Computed values

r²SCAN predicts that ScAsTe in Pnma has a mean atomic volume of 22.5 Å³ per atom. r²SCAN+rVV10 gives Ca2 N2 Zr1 in P-3m1, trigonal a mean atomic volume of 17.2 Å³ per atom. r²SCAN+rVV10 gives Ba8 P1 Pt3 in R-3m, rhombohedral a mean atomic volume of 45.8 Å³ per atom. r²SCAN predicts that Hg1 Mg1 Nd1 in P-62m, hexagonal has a mean atomic volume of 26.1 Å³ per atom. r²SCAN gives La3Ni2Ga3 in C2/m a mean atomic volume of 22.3 Å³ per atom. r²SCAN+rVV10 predicts that Hf2 K2 S5 in C2/m, monoclinic has a mean atomic volume of 24.9 Å³ per atom. r²SCAN gives Na2 O2 Pt1 in Immm, orthorhombic a mean atomic volume of 13.5 Å³ per atom. Experiment gives it a volume of 13.71 Å³/atom (diffraction). r²SCAN gives rhombohedral tricalcium silicate a mean atomic volume of 13.6 Å³ per atom. In the lab, it shows a volume of 13.10 Å³/atom (diffraction). r²SCAN predicts that Ac2 Ca3 Si4 in P21/c, monoclinic has a mean atomic volume of 27.5 Å³ per atom. r²SCAN gives Al2 Ge1 Mn3 in C2/m, monoclinic a mean atomic volume of 13.9 Å³ per atom. HSE predicts that Cu1 In2 P1 S2 in I-4m2, tetragonal has a mean atomic volume of 22.9 Å³ per atom. r²SCAN predicts that Cd2 Co3 O8 in C2/m, monoclinic has a mean atomic volume of 10.8 Å³ per atom.